First-principles data

As measured, FeNi (P4/mmm) has a = 2.533, c = 3.582 Å (tetrataenite, X-ray diffraction). As measured, FeNi (tetrataenite, P4/mmm) has a density of 8.275 g/cm³ (calculated from cell). We ran PBEsol on L10 FeNi and found that its lattice constant a is 2.467 Å, its lattice constant c is 3.534 Å, its density is 8.840 g/cm³, its mean distance to the nearest neighbour is 2.467 Å and its shortest distance between two atoms is 2.467 Å.

When the (11-20) surface of wurtzite AlN in P63mc (9.4 Å film) is calculated with PBE, the surface energy is 2.21 J/m2.

We ran r2SCAN on a C-for-N substitution in ordered Hf0.5Ti0.5N in #164 (25% C) and found that its lattice constant a is 3.115 Å, its lattice constant c is 5.356 Å, its mean distance from the doped site to its 6 nearest neighbours is 2.239 Å and its change in volume per atom is 2.456 %.

We ran rev-vdW-DF2 on a Ga-for-Mg substitution (site 1 of 2) in SnCdMg2O4 in #6 (1 in 8) and found that its lattice constant a is 3.541 Å, its lattice constant b is 3.996 Å, its lattice constant c is 7.483 Å, its mean distance from the doped site to its 5 nearest neighbours is 1.976 Å and its change in volume per atom is 1.604 %.

Experiment gives GaAs (F-43m) an ionisation energy of 5.4 eV. We ran PBE on the 2H-GaAs(10-10) surface (10.4 Å film) and found that its ionization potential is 4.87 eV.

When CuTiSb in #194 is calculated with PBE, the lattice constant a is 4.526 Å, the lattice constant c is 5.781 Å, the density is 7.552 g/cm³, the mean distance to the nearest neighbour is 2.705 Å and the shortest distance between two atoms is 2.613 Å.

We ran LDA on SnGe2O6 in #5 (remark: doubtful: it includes the strain energy of another functional's geometry) and found that its energy of mixing from GeO2 and SnO2 in the P3221 structure is -5.889 meV/atom.

As measured, InTe (P63/mmc) has a band gap of 2.1 eV (film, 1 layer, scanning tunnelling spectroscopy). When an atomically thin sheet of InTe in #160 (1 layer) is calculated with PBE, the calculated smallest direct gap is 1.741 eV.

As measured, MoO3 (Pnma) has a volume of 12.68 Å³/atom (293 K, diffraction). We ran optB88-vdW on α-MoO3 in Pnma and found that its volume is 12.8 Å³/atom.

We ran rev-vdW-DF2 on an atomically thin sheet of ordered W0.5Mo0.5O2Br2 in #6 (1 layer) and found that its mean distance to the nearest neighbour is 2.056 Å, its height between the outermost atoms is 4.910 Å, its lattice constant a is 3.878 Å and its lattice constant b is 7.626 Å.

When a (100) film of Hf4PtCd (about 12 Å thick ({001} on the underlying tetragonal axes), with Ta for the outermost Hf) is calculated with r2SCAN, the density of states within about 0.2 eV of the Fermi level is 1.065 states/eV per atom.

We ran r²SCAN+rVV10 on Nb2PdS6 in #12 and found that its calculated band gap is 0.00 eV.

When ordered Na0.5Li0.5TiO2 in #12 is calculated with PBE, the formation energy is -2.52 eV/atom.

When ordered Si2.5Ge1.5C in #8 is calculated with PBEsol, the density of states within about 0.4 eV of the Fermi level is 0.167 states/eV per atom.

When the RuSeTe(100) surface in #31 (7.9 Å film) is calculated with PBE, the mean distance to the nearest neighbour is 2.457 Å, the distance between the film's outermost nuclei is 6.116 Å and the shortest distance between two atoms is 2.351 Å.

When a neutral W vacancy in WMoS4 in P-6m2 (24-atom cell) is calculated with HSE06, the calculated gap between filled and empty levels is 0.110 eV.

We ran PBEsol on the PdPtSi(10-10) surface in #189 (22.2 Å film) and found that its surface energy is 1.85 J/m2.

We ran PBE on TiTaC2 in #123 and found that its density of states within about 0.2 eV of the Fermi level is 0.303 states/eV per atom and its mean Fermi velocity is 6.774 10⁵ m/s.

When NaO2 (Fm-3m) is measured, the formation enthalpy is -260.2 kJ/mol (298 K). We ran revPBE on marcasite-type NaO2 (remark: doubtful: it includes the strain energy of another functional's geometry) and found that its formation energy is -0.60 eV/atom.

When ordered In0.5Ga0.5Se0.75Te0.125S0.125 in #38 is calculated with PBEsol (remark: doubtful: the cell and its end members may not have kept one structure), the energy of mixing from In2Ga2Se3Te and In2Ga2Se3S in the Fmm2 structure is 1.141 meV/atom.

Experiment gives CrSe (P63/mmc) a volume of 17.97 Å³/atom (diffraction). When CrSe in #194 is calculated with PBEsol (remark: not the ground state), the volume is 16.9 Å³/atom.

When SnCoSc in #69 is calculated with PBE, the lattice constant a is 5.490 Å, the lattice constant b is 8.630 Å and the lattice constant c is 9.128 Å.

We ran r2SCAN on an atomically thin sheet of ordered W0.5Mo0.5O3 in #6 (2 layers) (remark: doubtful) and found that its electron affinity is 6.98 eV.

We ran PBE on neutral interstitial H in Ga2O3 in #2 (30-atom cell) and found that its largest shift of a host atom is 0.212 Å.

We ran PBEsol on a La-for-Gd substitution in Bi2GdO4I in #123 (1 in 4) and found that its lattice constant a is 3.936 Å, its lattice constant c is 9.521 Å, its mean distance from the doped site to its 8 nearest neighbours is 2.476 Å and its change in volume per atom is 1.098 %.

We ran PBEsol on Ni substituting for Pt (next to 2 Pd and 10 Pt) in Pt4Pd in C2/m (under +0.5% of biaxial strain in the (001) plane ({311} on the underlying cubic axes), 12.5% Ni) and found that its lattice constant a is 9.217 Å, its lattice constant b is 2.777 Å, its lattice constant c is 6.697 Å, its mean distance from the doped site to its 12 nearest neighbours is 2.731 Å and its change in volume per atom is -1.842 %.

When the (110) surface of Ta2O5 in Cmmm (3.7 Å film) is calculated with PBEsol, the ionization potential is 6.80 eV.

We ran MACE-MPA-0 (machine-learned potential) on Ru2CaPbO6 in #121 and found that its formation energy is -1.48 eV/atom.

We ran PBEsol on ordered CdS0.25Se0.25Te0.5 in #25 and found that its formation energy is -0.47 eV/atom.

We ran r2SCAN on PtRu in #12 and found that its density of states within about 0.4 eV of the Fermi level is 1.260 states/eV per atom.

When a neutral Si vacancy in ZrSiC2 in R3m (28-atom cell) is calculated with r2SCAN (remark: doubtful: the moment doesn't fit the electron count, so bands are partly filled on this k-mesh), the net spin moment of the cell is 2.444 μB and the largest spin moment on one atom is 0.306 μB.

When a C-for-N substitution (next to 3 Al and 1 Ta) in Ta3Al3N8 in #166 (1 in 16) is calculated with PBE, the lattice constant a is 6.028 Å, the lattice constant c is 14.88 Å, the mean distance from the doped site to its 4 nearest neighbours is 2.112 Å and the change in volume per atom is 0.919 %.